First-principles data

compound & space group & system & functional & remark & result & lab value \\
\hline
GeSc2SeTe3 & Imm2 & (100) surface, 8.7 Å film & r2SCAN meta-GGA & doubtful: it includes the strain energy of another functional's geometry & surface energy 0.21 J/m2 & - \\
CdCl₂ & R3̄m, #166 & 2D sheet, 2-layer & r²SCAN+D3(BJ) & - & theoretical smallest direct gap 4.378 eV & bulk CdCl2 (R-3m): band gap 6.4 eV (single crystal, near-normal-incidence reflectance) \\
Sn3Ge & Cc & - & DFT (PBE) & - & volume 30.7 Å³/atom & - \\
LuBa2Cu3O6 & P4/mmm & neutral O vacancy (5-fold site), 48-atom cell, from the pure elements & SevenNet-l3i5 (machine-learned potential) & - & defect formation energy 3.94 eV & - \\